According to r²SCAN, TiO2 [Pna21] (+2% uniaxial strain along [010]) has a lowest optical phonon at the zone centre (negative if imaginary) of 27.15 cm⁻¹, a mean electronic relative permittivity of 2.989 and a long-wavelength refractive index (mean over directions) of 1.729. Experimentally, unstrained TiO2 (anatase, I41/amd) has a refractive index of 2.5. Experimentally, unstrained TiO2 (rutile, P42/mnm) has an electronic permittivity of 7.33 (low temperature). According to PET-OMat-S+D3(BJ) (machine-learned potential), zincblende GaAs [F$\bar{4}$3m] (+2.4% [111] uniaxial strain) has an energy relative to the unstrained cell of 5.006 meV/atom and a uniaxial stress, positive in tension of 2.893 GPa. According to HSE06, Lu$_{3}$CuO$_{6}$ [P$\bar{1}$] (+2% [100] uniaxial strain) has a lattice constant a of 3.542 Å, a lattice constant b of 5.304 Å, a lattice constant c of 6.749 Å, a density of 9.184 g/cm³, a mean distance to the nearest neighbour of 2.006 Å and a shortest distance from O to its first shell of neighbours of 1.823 Å. According to PBEsol, Mn$_{2}$AlB$_{2}$ MAB phase [Cmmm] ((001) biaxial strain, ε = +2%) has a lowest optical phonon at the zone centre (negative if imaginary) of 211.0 cm⁻¹. At the r2SCAN+SOC level, Ti$_{3}$GeTe$_{8}$ [P2] (remark: doubtful: it includes the strain energy of another functional's geometry) shows an energy of formation of -0.50 eV/atom. According to HSE06, MoSiGe [P3$_{2}$12] ((0001) biaxial strain, ε$_{∥}$ = +1.5%, ε$_{⊥}$ = 0) has a calculated smallest direct gap of 0.870 eV, an energy relative to the unstrained cell of 8.875 meV/atom and a mean in-plane stress, positive in tension of 6.501 GPa. According to MACE-MPA-0 (machine-learned potential), Mo$_{2}$Ag$_{2}$Cu [I4mm] (+2.4% [001] uniaxial strain) has a volume of 15.8 Å³/atom. At the r2SCAN+rVV10 level, BaAsO3 [Fm-3m] shows a calculated band gap of 0.72 eV. At the r2SCAN+D3(BJ)-ATM level, ordered In$_{0.25}$Ga$_{0.75}$P$_{0.5}$Sb$_{0.5}$ [P3m1] (constrained to the InAl$_{3}$P$_{2}$Sb$_{2}$ lattice) shows a density of states within about 0.2 eV of the Fermi level of 0.030 states/eV per atom. At the LC-ωPBE level, ordered Al$_{0.4}$Sc$_{0.6}$N [C2/m] (remark: without LO-TO splitting) shows a top optical phonon of 788 cm-1. At the HSE06+BSE level, Ca6SnO8 [Fm-3m] (on the lattice of Cd6SnO8) shows a refractive index at 589 nm with excitons of 1.871. According to DSH, HfPb$_{2}$GeO$_{8}$ [Immm] has a calculated band gap of 2.62 eV. At the PBEsol level, V4SiTe8 [F-43m] shows a volume of 23.8 Å³/atom. At the r²SCAN level, monoclinic Cd3PbTeSSe2 [Cm] shows a static permittivity of 12.3. At the GFN1-xTB (tight binding) level, SnSi$_{5}$ [P3m1] shows a lowest optical phonon at the zone centre (negative if imaginary) of 51.77 cm⁻¹. According to r2SCAN+rVV10, ZnNiP [I4/mmm] (constrained to the MgNiP lattice) has a density of states within about 0.2 eV of the Fermi level of 0.293 states/eV per atom. According to PBEsol, Y3PdLiAg [I4/mmm] has a density of states within about 0.4 eV of the Fermi level of 0.835 states/eV per atom, a shear modulus (Hill average) of 29.68 GPa, a Young's modulus (Hill average) of 77.31 GPa, a highest zone-centre vibration of the computed cell of 330.1 cm⁻¹, an energy of mixing from Y3PdAg2 and Y3PdLi2 in the P4/mmm structure of -20.99 meV/atom and a Poisson's ratio (Hill average) of 0.302. At the CHGNet 0.3.0+D3(BJ) (machine-learned potential) level, SrHfNb$_{2}$O$_{8}$ [C2/m] (remark: doubtful: it relaxed to a cell whose proportions differ from the given one's by over 8%) shows a volume of 16.3 Å³/atom. According to PET-OMAD-S (machine-learned potential), NaLi5 [P-62m] has a volume of 22.9 Å³/atom. At the HSE06 level, Ti$_{6}$Al$_{2}$C [Fm$\bar{3}$m] shows a volume of 15.3 Å³/atom. According to MACE-MPA-0 (machine-learned potential), rhombohedral LaK2RbI6 [R3] has an energy of formation of -1.67 eV/atom. At the r2SCAN+D3(BJ) level, rutile GeO2 [P42/mnm] (+2% uniaxial strain along [110], other dimensions held) shows a static permittivity of 13.8. In the lab, unstrained GeO2 (P42/mnm) shows a static permittivity of 14.5 (single crystal, in the basal plane, infrared reflectance). According to HSE06, Zn2Si2Bi3Sb [C2] has an energy of formation of 0.13 eV/atom. At the PBEsol level, Ba$_{2}$In$_{3}$Si [Amm2] shows a volume of 32.1 Å³/atom.